niobium tungsten silicide NbWSi4 (space group Cmmm) / LDA (VWN) / D(E) averaged from about 0.2 eV below to about 0.2 eV above EF: 0.258 states/eV per atom
AlB2-type MgB2 (space group P6/mmm) / revPBE+D3(BJ) / D(E) averaged from about 0.2 eV below to about 0.2 eV above EF: 0.225 states/eV per atom / average electron speed at the Fermi level: 8.633 10⁵ m/s
PtTe (space group P63/mmc) / PBE (remark: doubtful) / D(E) averaged from about 0.2 eV below to about 0.2 eV above EF: 0.596 states/eV per atom / average electron speed at the Fermi level: 5.822 10⁵ m/s
gamma-TiAl (space group P4/mmm) / PBEsol / D(E) averaged from about 0.2 eV below to about 0.2 eV above EF: 0.907 states/eV per atom / average electron speed at the Fermi level: 3.679 10⁵ m/s / Drude plasma energy ħω_p averaged over directions: 4.914 eV / Drude ħω_p (ab-plane component): 5.083 eV / bare c-axis plasma frequency ωp,c: 4.559 eV / ρ × λ (directional average): 8.675 10⁻¹⁶ Ω m²
B1 YS / PBEsol / D(E) averaged from about 0.2 eV below to about 0.2 eV above EF: 0.443 states/eV per atom / average electron speed at the Fermi level: 8.945 10⁵ m/s / Drude plasma energy ħω_p averaged over directions: 6.975 eV / ρ × λ (directional average): 9.696 10⁻¹⁶ Ω m²
PtCu3 (space group Pm-3m), at 1.5 GPa / r2SCAN+rVV10 (remark: doubtful) / D(E) averaged from about 0.2 eV below to about 0.2 eV above EF: 0.422 states/eV per atom / average electron speed at the Fermi level: 5.599 10⁵ m/s
Ti2NbCN2 (space group I4/mmm) / vdW-DF-C09 / D(E) averaged from about 0.2 eV below to about 0.2 eV above EF: 0.341 states/eV per atom
fcc Pd, 4 GPa / PBEsol / D(E) averaged from about 0.2 eV below to about 0.2 eV above EF: 2.091 states/eV per atom / average electron speed at the Fermi level: 3.037 10⁵ m/s / Drude plasma energy ħω_p averaged over directions: 7.609 eV / ρ × λ (directional average): 3.999 10⁻¹⁶ Ω m² [experiment: Pd (Fm-3m) at ambient pressure: plasma energy 5.5 eV]
L10 PtZn (space group P4/mmm) / PBE / D(E) averaged from about 0.2 eV below to about 0.2 eV above EF: 0.214 states/eV per atom / average electron speed at the Fermi level: 11.64 10⁵ m/s / Drude plasma energy ħω_p averaged over directions: 7.531 eV / Drude ħω_p (ab-plane component): 6.764 eV / bare c-axis plasma frequency ωp,c: 8.868 eV / ρ × λ (directional average): 10.41 10⁻¹⁶ Ω m²
Sc-Pt-In compound ScPt2In (space group Fm-3m) / WC / D(E) averaged from about 0.2 eV below to about 0.2 eV above EF: 0.459 states/eV per atom / average electron speed at the Fermi level: 7.436 10⁵ m/s
antiperovskite MgCNi3, biaxial ε∥ = +2%, (001) plane / LDA / D(E) averaged from about 0.2 eV below to about 0.2 eV above EF: 0.870 states/eV per atom
Nb-W compound NbW (space group Cmme) / PBEsol / D(E) averaged from about 0.2 eV below to about 0.2 eV above EF: 0.614 states/eV per atom / average electron speed at the Fermi level: 6.335 10⁵ m/s / Drude plasma energy ħω_p averaged over directions: 7.235 eV / ρ × λ (directional average): 7.375 10⁻¹⁶ Ω m²
vanadium tungsten carbide VWC (space group Pmn21) / PW91 / D(E) averaged from about 0.2 eV below to about 0.2 eV above EF: 0.517 states/eV per atom
half-Heusler MgNiSb / LDA / D(E) averaged from about 0.2 eV below to about 0.2 eV above EF: 0.452 states/eV per atom / average electron speed at the Fermi level: 7.114 10⁵ m/s / shear modulus (VRH average): 52.23 GPa / isotropic Young's modulus in the Voigt–Reuss–Hill (VRH) scheme: 133.6 GPa / elastic tensor component C11: 172.2 GPa / elastic tensor component C12: 64.70 GPa
ordered Hf0.25Zr0.75N (space group P-6m2) / LDA / D(E) averaged from about 0.2 eV below to about 0.2 eV above EF: 0.290 states/eV per atom
hcp Ag (space group P63/mmc), initially HCP / r2SCAN / D(E) averaged from about 0.2 eV below to about 0.2 eV above EF: 0.275 states/eV per atom / Drude plasma energy ħω_p averaged over directions: 9.226 eV / Drude ħω_p (ab-plane component): 9.214 eV / bare c-axis plasma frequency ωp,c: 9.251 eV / ρ × λ (directional average): 8.448 10⁻¹⁶ Ω m² / ρλ perpendicular to the c-axis: 8.289 10⁻¹⁶ Ω m² [experiment: Ag (Fm-3m): plasma energy 9.01 eV (Drude fit by eye to infrared optical constants), plasma energy 9.02 eV (Drude fit to optical data), plasma energy 9 eV (approximate, Drude plasma energy)]
SbGaP2 (space group R3m) / r2SCAN / D(E) averaged from about 0.2 eV below to about 0.2 eV above EF: 0.065 states/eV per atom
Ti-Ru-Al compound Ti2RuAl5 (space group P4/mmm), fixed W2RuAl5 cell / PBE / D(E) averaged from about 0.2 eV below to about 0.2 eV above EF: 0.813 states/eV per atom
nickeline (NiAs) (space group P63/mmc) / PBEsol / D(E) averaged from about 0.2 eV below to about 0.2 eV above EF: 0.549 states/eV per atom / average electron speed at the Fermi level: 5.812 10⁵ m/s / shear modulus (VRH average): 53.54 GPa / isotropic Young's modulus in the Voigt–Reuss–Hill (VRH) scheme: 144.0 GPa / elastic tensor component C11: 214.6 GPa / elastic tensor component C12: 133.5 GPa
HfTi2N3 (space group I4/mmm) / optB88-vdW / D(E) averaged from about 0.2 eV below to about 0.2 eV above EF: 0.382 states/eV per atom
Ga-I / PBEsol / D(E) averaged from about 0.2 eV below to about 0.2 eV above EF: 0.206 states/eV per atom / Drude plasma energy ħω_p averaged over directions: 6.103 eV / ρ × λ (directional average): 16.58 10⁻¹⁶ Ω m²
Sc3InB (space group Pm-3m), on the lattice of Sc3InN / LDA / D(E) averaged from about 0.2 eV below to about 0.2 eV above EF: 0.941 states/eV per atom
NiAs-type SnCu / PBE / D(E) averaged from about 0.2 eV below to about 0.2 eV above EF: 0.329 states/eV per atom / average electron speed at the Fermi level: 11.55 10⁵ m/s
YRu2Ge2 (space group I4/mmm) / r2SCAN / D(E) averaged from about 0.2 eV below to about 0.2 eV above EF: 0.478 states/eV per atom